DFT results

crystal & space group & theory & result & experiment \\
\hline
CaGd2Te4 & P2/m & hybrid DFT (HSE06) & calculated least direct gap 1.29 eV; calculated band gap with spin-orbit coupling 1.03 eV & - \\
LiNi4O5 & I4/m & DFT (r2SCAN) & formation energy -1.30 eV/atom & - \\
GdAlO3 perovskite & Pnma & DFT (r2SCAN) & bulk modulus 203 GPa & bulk modulus = 191 GPa (orthorhombic perovskite, single crystal, single-crystal XRD) \\
OsSbTe & P21/c & r2SCAN+rVV10 & lattice thermal conductivity in its best direction at 300 K by the Boltzmann equation in r2SCAN 23.69 W/(m K) & - \\